Computed values

Ba4 Ir2 Na1 O12 Y1 (R3̄m, No. 166)
functional: r2SCAN
volume: 14.5 Å³/atom

F2 Nb1 O4 V1 (P1̄, No. 2), NSP calculation
functional: r²SCAN+rVV10
volume: 12.1 Å³/atom

Mn2RhGe (I-4m2)
functional: r2SCAN
volume: 13.9 Å³/atom

ZrNb2O5 (P63mc)
functional: r2SCAN
volume: 10.8 Å³/atom

Mg2 Pt1 Te1 (R3̄m, No. 166)
functional: r2SCAN
volume: 22.3 Å³/atom

O6 Ra1 Sn1 W1 (Pc, No. 7)
functional: r2SCAN
volume: 16.0 Å³/atom

C2 Fe1 Hf2 V3 (P4mm, No. 99)
functional: r2SCAN
volume: 13.3 Å³/atom

KLaNiN2 (P2/m)
functional: r2SCAN
volume: 19.8 Å³/atom

Y3B2 (Pmma)
functional: r2SCAN
volume: 21.1 Å³/atom

La1 S5 Si1 Y1 (P2₁/c, No. 14)
functional: r²SCAN+rVV10
volume: 23.8 Å³/atom

Br1 Cl4 P1 (P4/nmm, No. 129)
functional: r²SCAN+rVV10
volume: 27.6 Å³/atom

In2 O5 Ta2 (Amm2, No. 38)
functional: r2SCAN
volume: 16.7 Å³/atom

Sr2CoRh (P2/m)
functional: r2SCAN
volume: 31.0 Å³/atom

L21 ScPt₂In
functional: r2SCAN
volume: 17.5 Å³/atom

Ni5 Sb1 Se2 (I4/mmm, No. 139)
functional: r2SCAN
volume: 15.8 Å³/atom

Sb4 Ta3 (C2/m, No. 12)
functional: r²SCAN+rVV10
volume: 22.5 Å³/atom

Ba3 O4 (P6₃/mmc, No. 194)
functional: r2SCAN
volume: 23.1 Å³/atom

Fe1 Ru2 Sc1 (Fm3̄m, No. 225)
functional: r2SCAN
volume: 14.6 Å³/atom

Mg3 N5 P1 Si1 (Pna2₁, No. 33)
functional: r²SCAN+rVV10
volume: 10.7 Å³/atom

Mg2 Mo1 O5 (P1̄, No. 2)
functional: r²SCAN+U
volume: 10.7 Å³/atom

Ca2 In2 N4 Sr1 (P2₁, No. 4)
functional: r2SCAN
volume: 17.2 Å³/atom

Fe2 Mn6 Nb3 Zr1 (P3m1, No. 156)
functional: r2SCAN
volume: 14.2 Å³/atom

Se2 Te1 (P3m1, No. 156)
functional: r²SCAN+D4
volume: 27.8 Å³/atom

O3 Pd2 (P2/m, No. 10)
functional: r2SCAN
volume: 11.2 Å³/atom

(C₂H₅ON)(As₄O₆) (P1̄, No. 2)
functional: HSE06+D3
volume: 13.7 Å³/atom

B4 Be1 H2 O8 (P2₁, No. 4)
functional: r2SCAN
volume: 6.9 Å³/atom

B3 Y4 (Pmm2, No. 25)
functional: r2SCAN
volume: 20.1 Å³/atom

Fe3 Ga1 O6 (Pna2₁, No. 33)
functional: r²SCAN+U
volume: 10.6 Å³/atom

Sn2Ge2Sb5 (R-3m)
functional: r²SCAN+rVV10
volume: 27.9 Å³/atom

Bi1 In2 Se1 (P4mm, No. 99), NSP calculation
functional: r²SCAN+rVV10
volume: 27.7 Å³/atom

Li8Mn3Ge4O15 (P1)
functional: r²SCAN+U
volume: 11.2 Å³/atom

CuScS2 (P3m1)
functional: HSE06
volume: 18.4 Å³/atom
measured: volume 18.40 Å³/atom (diffraction)